Simulation summary

PBE+D3(BJ) gives HgPBr in Cm a bulk modulus of 28 GPa.
AM05 gives neutral O_{i} in orthorhombic Ge2N2O in Cmc2_1, #36 (30-atom supercell, referenced to the pure elements) (remark: doubtful: it includes the strain energy of another functional's geometry) a formation energy of 0.9 eV.
PBEsol predicts that Sc_{Zr} (next to 3 C and 3 N) in rhombohedral Hf2Zr2CN3 in R3m, #160 (1/8 substitution) has a substitution energy of 0.0 eV.
LDA gives the (100) surface of HfO2 in Pca21 (5.3 Å film) an electron affinity of 3.8 eV. Measurements on HfO2 (phase not stated) find an electron affinity of 2.5 eV.
LDA gives Sn substituting for Mg in akimotoite (MgSiO3) in R-3 (1 in 14) a substitution energy of 6.6 eV.
PW91 gives the (100) surface of orthorhombic PbSi2C3 in Imm2, #44 (8.2 Å thick film) a work function of 4.8 eV.
PBE gives Zn_{Al} (site 3 of 5) in triclinic GaAl5As4Sb2 in P1, #1 (1/10 substitution) (remark: doubtful: it includes the strain energy of another functional's geometry) a substitution energy of 1.0 eV.
PBE+D3(BJ) predicts that As_{S} in trigonal ordered In0.75Ga0.25Se0.75S0.25 in P3m1, #156 (at a (0001) biaxial strain of -3% (ordered structure's axes), site fraction 1/4) has a lattice constant a of 3.811 Å, a lattice constant c of 16.41 Å, a mean distance from the doped site to its 3 nearest neighbours of 2.572 Å and a change in volume per atom of -1.657 %.
PET-OMAD-S (machine-learned potential) predicts that trigonal GeSiCSn in P3m1, #156 has a volume of 18 Å³/atom.
PBE+D4 predicts that trigonal ordered Mg0.25Zn0.75S0.5Se0.5 in P3m1, #156 has a computed widest gap near the Fermi level of 1.429 eV and a computed gap between filled and empty levels of 1.429 eV.
B3LYP gives matlockite-type BaFCl in P4/nmm, #129 a computed widest gap near the Fermi level of 7.261 eV and a computed gap between filled and empty levels of 7.261 eV.
LDA predicts that the (100) surface of monoclinic ordered ZnS0.6Se0.4 in C2, #5 (17.3 Å thick film) (remark: doubtful: it includes the strain energy of another functional's geometry) has a surface energy of 1.0 J/m2.
optB88-vdW predicts that the (001) surface of η-AuSn4 in Ccce, #68 (9.8 Å thick film) has a work function of 4.4 eV.
PBEsol predicts that the (11-20) surface of trigonal InAuSb2 in P3m1, #156 (6.4 Å thick film) has a mean distance to the nearest neighbour of 2.679 Å, a distance between the film's outermost nuclei of 5.502 Å and a shortest distance between two atoms of 2.604 Å.
PBE+D3(BJ) gives the (11-20) surface of trigonal HgCd2S2Se in P3m1, #156 (6.3 Å thick film) (remark: doubtful: it includes the strain energy of another functional's geometry) a surface energy of 0.5 J/m2.
PBE+D3(BJ) gives a 2D form of monoclinic HfSnS4 in C2/m, #12 (1-layer) a cleavage energy of 0.3 J/m2.
MACE-MPA-0 (machine-learned potential) gives Zn4Hg4S4Te3Se in P3m1 a volume of 28 Å³/atom.
PBE0 predicts that cubic AlP has a computed widest gap near the Fermi level of 3.180 eV and a computed gap between filled and empty levels of 3.180 eV. Experiment gives it a band gap of 2.45 eV (300 K, indirect absorption edge).
r2SCAN predicts that P_{S} (next to 1 Cu and 3 Zn) in trigonal CuZnS2 in P3m1, #156 (5.56% P doping, +2% biaxial strain in the (0001) plane) has a density of states within about 0.4 eV of the Fermi level of 0.545 states/eV per atom.
SevenNet-l3i5 (machine-learned potential) gives neutral V_{Cd} (next to 4 Se) in trigonal BeCd3S2Se2 in P3m1, #156 (32-atom supercell, referenced to the pure elements) a formation energy of 2.4 eV.
LDA gives neutral O_{i} in tetragonal ordered Ge0.5Si0.5O2 in P-42_1m, #113 (24-atom supercell, referenced to the pure elements) (remark: doubtful: it includes the strain energy of another functional's geometry) a formation energy of 3.4 eV.
PBEsol+D3 predicts that a 2D form of 2H-SnS2 in P-3m1, #164 (2 monolayers) has an electron affinity of 5.2 eV. When SnS2 (P-3m1) is measured, the electron affinity is 4.2 eV.
SevenNet-l3i5 (machine-learned potential) gives the (110) surface of monoclinic Ru2Pt in C2/m, #12 (10.4 Å thick film) a surface energy of 2.4 J/m2.
LDA gives the (100) surface of orthorhombic Cu3Sn in Pmmn, #59 (8.7 Å thick film) (remark: doubtful: it includes the strain energy of another functional's geometry) a surface energy of 1.5 J/m2.
r2SCAN+SOC gives Bi_{Hg} in tetragonal Ba2CuHgS4 in P4/mmm, #123 (1/4 substitution) (remark: doubtful) a density of states within about 0.4 eV of the Fermi level of 0.205 states/eV per atom.
PBE gives Cu2InAlO4 in C2/m a shortest distance between two atoms of 1.874 Å.
PBE gives neutral N_{i} in trigonal ScInGaN3 in P3m1, #156 (24-atom supercell, referenced to the pure elements) (remark: doubtful: it includes the strain energy of another functional's geometry) a formation energy of 3.8 eV.
LDA gives the (010) surface of orthorhombic Ca2SnO4 in Pbam, #55 (9.7 Å thick film) an electron affinity of 2.7 eV.
RPBE predicts that the (001) surface of δ-HfN (9.1 Å thick film) has a computed band gap of 0.0 eV. Measurements on bulk HfN (Fm-3m) find a band gap of 0 eV (a metal, no gap).
PBEsol gives Na3BaSr2P3 in Amm2 a volume of 26 Å³/atom.
PBEsol predicts that the (111) surface of Mo (7.2 Å thick film) has a mean distance to the nearest neighbour of 2.571 Å, a distance between the film's outermost nuclei of 5.884 Å and a shortest distance between two atoms of 2.482 Å.
rev-vdW-DF2 gives rhombohedral SnBiSbTe4 in R3m, #160 a volume of 33 Å³/atom.